Simulation summary

DFT-r2SCAN predicts that BaSn$_5$ in P6/mmm, hexagonal has a theoretical density of 6.334 g/cm3, an average nearest-neighbor distance of 3.301 angstrom, an a of 6.528 angstrom, a length of lattice vector c of 5.192 angstrom and a Sn-site bond distance averaged over the first neighbor shell of 3.227 angstrom. Experimentally, it has a = 5.368, c = 7.097 Å (hexagonal, AlB2-derived variant, 300 K, powder x-ray diffraction with Si internal standard).
DFT-PBEsol gives InAl$_3$O$_6$ in R32, rhombohedral (R3 ordering, 38% unlike pairs) a theoretical density of 5.081 g/cm3, an average nearest-neighbor distance of 1.896 angstrom, an a of 4.964 angstrom and a length of lattice vector c of 26.81 angstrom.
DFT-PBEsol gives HfZr$_2$SiO$_8$ in Pmm2, orthorhombic a theoretical density of 6.818 g/cm3, an average nearest-neighbor distance of 1.978 angstrom, an a of 3.457 angstrom, a lattice constant b of 3.469 angstrom, a length of lattice vector c of 10.50 angstrom and a mean distance d$_{avg}$ of the 4 nearest atoms from the Si site of 1.904 angstrom.
PBE+D3(BJ) gives WS$_3$ in P6/mmm, hexagonal a theoretical density of 4.237 g/cm3, an average nearest-neighbor distance of 2.331 angstrom, an a of 9.043 angstrom, a length of lattice vector c of 4.648 angstrom and a minimum pair distance r$_{min}$ around W sites of 2.324 angstrom.
DFT-PBEsol gives GeZn$_2$O$_3$ in Cm, monoclinic a theoretical density of 5.582 g/cm3, an average nearest-neighbor distance of 1.941 angstrom, an a of 17.07 angstrom, a lattice constant b of 3.130 angstrom, a length of lattice vector c of 5.649 angstrom and a conventional-cell β of 97.68 °.
DFT-PBE predicts that TiNbC$_2$ in P4/mmm, tetragonal has a theoretical density of 6.360 g/cm3, an average nearest-neighbor distance of 2.200 angstrom, an a of 3.127 angstrom, a length of lattice vector c of 4.399 angstrom and a mean distance d$_{avg}$ of the 6 nearest atoms from the Nb site of 2.208 angstrom.
PBE+D3(BJ) gives CdSnCuO$_3$ in P4mm, tetragonal a theoretical density of 6.931 g/cm3, an average nearest-neighbor distance of 2.097 angstrom, an a of 3.888 angstrom, a length of lattice vector c of 10.86 angstrom and a mean distance d$_{avg}$ of the 4 nearest atoms from the Cu site of 1.956 angstrom.
DFT-PBEsol predicts that Nb$_3$Si$_4$As$_2$ in C222, orthorhombic has a theoretical density of 6.693 g/cm3, an average nearest-neighbor distance of 2.567 angstrom, an a of 4.815 angstrom, a lattice constant b of 8.340 angstrom, a length of lattice vector c of 6.683 angstrom and a mean distance d$_{avg}$ of the 10 nearest atoms from the Nb site of 2.721 angstrom.
DFT-PBE gives W$_2$AgNi in Pmmm, orthorhombic a theoretical density of 14.73 g/cm3, an average nearest-neighbor distance of 2.603 angstrom, an a of 2.683 angstrom, a lattice constant b of 4.139 angstrom, a length of lattice vector c of 5.421 angstrom and a mean distance d$_{avg}$ of the 12 nearest atoms from the Ag site of 2.806 angstrom.
DFT-r2SCAN gives PbBeSSe in Pmm2, orthorhombic a theoretical density of 5.561 g/cm3, an average nearest-neighbor distance of 2.376 angstrom, an a of 3.772 angstrom, a lattice constant b of 3.976 angstrom, a length of lattice vector c of 6.515 angstrom and a mean distance d$_{avg}$ of the 4 nearest atoms from the Be site of 2.241 angstrom.
DFT-PBEsol predicts that MgZnTe$_2$ in Cm, monoclinic has a theoretical density of 4.691 g/cm3, an average nearest-neighbor distance of 2.669 angstrom, an a of 16.29 angstrom, a lattice constant b of 4.396 angstrom, a length of lattice vector c of 7.682 angstrom and a conventional-cell β of 117.4 °.
DFT-PBE predicts that trigonal Se has a theoretical density of 4.532 g/cm3, an average nearest-neighbor distance of 2.407 angstrom, a length of lattice vector c of 5.056 angstrom and a mean distance d$_{avg}$ of the 2 nearest atoms from the Se site of 2.407 angstrom. Measurements on Se (P3121) find a density of 4.79 g/cm³ (α, blue, hexagonal, 293 K) and a = 4.364, c = 4.959 Å (trigonal (A8)).
DFT-PBE predicts that Mg$_5$CuO$_6$ in C2/m, monoclinic has a theoretical density of 4.040 g/cm3, an average nearest-neighbor distance of 2.091 angstrom, an a of 12.99 angstrom, a lattice constant b of 3.027 angstrom, a length of lattice vector c of 6.043 angstrom and a conventional-cell β of 103.4 °.
DFT-PBE predicts that delta-TaN has a theoretical density of 15.03 g/cm3, an average nearest-neighbor distance of 2.208 angstrom, an a of 4.416 angstrom and a mean distance d$_{avg}$ of the 6 nearest atoms from the Ta site of 2.208 angstrom. Experiment gives it a density of 15.6 g/cm³ (δ, fcc) and a = 4.336 Å (δ, NaCl type, 298 K).
DFT-PBEsol gives MoMnO4 in Cmmm a theoretical density of 5.967 g/cm3, an average nearest-neighbor distance of 1.905 angstrom, an a of 6.424 angstrom, a lattice constant b of 6.611 angstrom, a length of lattice vector c of 2.816 angstrom and a mean distance d$_{avg}$ of the 6 nearest atoms from the Mo site of 1.973 angstrom. In the lab, MoMnO4 (C2/m) shows a density of 4.05 g/cm³.
PBE+D3(BJ) gives VWS2Se2 in P-6m2 a theoretical density of 6.921 g/cm3, an average nearest-neighbor distance of 2.440 angstrom, an a of 3.207 angstrom, a length of lattice vector c of 12.30 angstrom and a mean distance d$_{avg}$ of the 6 nearest atoms from the V site of 2.461 angstrom.
DFT-PBEsol predicts that MgAl2ZrO6 in Pmma (Pmma order with 67% unlike pairs) has a theoretical density of 4.651 g/cm3, an average nearest-neighbor distance of 1.912 angstrom, an a of 7.394 angstrom, a lattice constant b of 5.125 angstrom and a length of lattice vector c of 5.002 angstrom.
DFT-PBE gives ZrN in P6$_3$/mmc, hexagonal a theoretical density of 7.258 g/cm3 and an a of 3.185 angstrom. Measurements on ZrN (fcc, Fm-3m) find a density of 7.32 g/cm³.
DFT-r2SCAN predicts that Pb$_2$NiWO$_6$ in Fm-3m, cubic (+2% [001] uniaxial strain) has a theoretical density of 9.896 g/cm3, an average nearest-neighbor distance of 2.110 angstrom, a smallest first-neighbour distance of lead of 2.793 angstrom, a maximum distance from Pb to its first-shell neighbors of 2.829 angstrom and a strain averaged over the two transverse directions of -0.641 %.
DFT-PBEsol predicts that BaPbTi$_2$O$_6$ in P4/mmm, tetragonal has a theoretical density of 7.207 g/cm3, an average nearest-neighbor distance of 2.132 angstrom, an a of 3.956 angstrom, a length of lattice vector c of 7.896 angstrom and a mean distance d$_{avg}$ of the 12 nearest atoms from the Pb site of 2.780 angstrom.
DFT-PBE gives Zn2Ga2O5 in P63/mmc a theoretical density of 5.657 g/cm3, an average nearest-neighbor distance of 1.976 angstrom, an a of 3.229 angstrom, a length of lattice vector c of 22.77 angstrom and a Ga-site bond distance averaged over the first neighbor shell of 2.023 angstrom.
DFT-PBEsol gives LaGe$_2$TaO$_6$ in P4/mmm, tetragonal a theoretical density of 6.085 g/cm3, an average nearest-neighbor distance of 2.215 angstrom, an a of 4.237 angstrom, a length of lattice vector c of 8.528 angstrom and a mean distance d$_{avg}$ of the 6 nearest atoms from the La site of 2.197 angstrom.
DFT-r2SCAN predicts that rock salt YS in Fm-3m, cubic has a theoretical density of 4.766 g/cm3, an average nearest-neighbor distance of 2.762 angstrom, an a of 5.524 angstrom and a mean distance d$_{avg}$ of the 6 nearest atoms from the S site of 2.762 angstrom. As measured, it has a density of 4.92 g/cm³ (cubic) and a = 5.466 Å (NaCl type).
PBE+D3(BJ) predicts that SnCuO$_2$ in P4mm, tetragonal (remark: doubtful) has a theoretical density of 5.723 g/cm3 and a length of lattice vector c of 4.225 angstrom.
PBE+D3(BJ) predicts that Cd$_2$SnZnO$_4$ in Amm2, orthorhombic (pressure: 2 GPa) has a theoretical density of 7.240 g/cm3, an average nearest-neighbor distance of 2.149 angstrom and a smallest first-neighbour distance of oxygen of 2.028 angstrom.
DFT-PBEsol gives GeSn$_2$N$_4$ in Pm, monoclinic a theoretical density of 5.848 g/cm3, an average nearest-neighbor distance of 1.940 angstrom, an a of 8.458 angstrom, a lattice constant b of 3.306 angstrom, a length of lattice vector c of 8.485 angstrom and a conventional-cell β of 118.8 °.
DFT-PBEsol predicts that Al$_3$P$_2$As in C222, orthorhombic has a theoretical density of 2.837 g/cm3, an average nearest-neighbor distance of 2.387 angstrom, an a of 5.540 angstrom, a lattice constant b of 16.61 angstrom and a length of lattice vector c of 5.540 angstrom.
DFT-r2SCAN predicts that GeHfO$_4$ in P6$_3$mc, hexagonal has a theoretical density of 3.474 g/cm3, an average nearest-neighbor distance of 1.766 angstrom, an a of 5.974 angstrom, a length of lattice vector c of 9.748 angstrom and a mean distance d$_{avg}$ of the 4 nearest atoms from the Hf site of 1.922 angstrom.
DFT-PBE gives GeSiN$_2$O in P1, triclinic (P1 ordering, 62% unlike pairs) a theoretical density of 3.640 g/cm3, an average nearest-neighbor distance of 1.708 angstrom, an a of 5.385 angstrom, a lattice constant b of 5.671 angstrom and a length of lattice vector c of 6.845 angstrom.
PBE+D3(BJ) predicts that AuGaTe$_2$ in P4/nmm, tetragonal has a theoretical density of 9.114 g/cm3, an average nearest-neighbor distance of 2.857 angstrom, an a of 4.073 angstrom, a length of lattice vector c of 11.46 angstrom and a mean distance d$_{avg}$ of the 6 nearest atoms from the Te site of 2.876 angstrom.
DFT-r2SCAN gives LaCuOSe in P4/nmm a theoretical density of 6.816 g/cm3, an average nearest-neighbor distance of 2.441 angstrom, an a of 4.055 angstrom, a length of lattice vector c of 8.814 angstrom and a mean distance d$_{avg}$ of the 4 nearest atoms from the Se site of 2.507 angstrom. When it is measured, a = 4.067, c = 8.797 Å (diffraction).
DFT-PBEsol predicts that MgCuO2 in R-3m has a theoretical density of 5.328 g/cm3, an average nearest-neighbor distance of 2.097 angstrom, an a of 2.998 angstrom, a length of lattice vector c of 14.40 angstrom and a mean distance d$_{avg}$ of the 6 nearest atoms from the Cu site of 2.124 angstrom.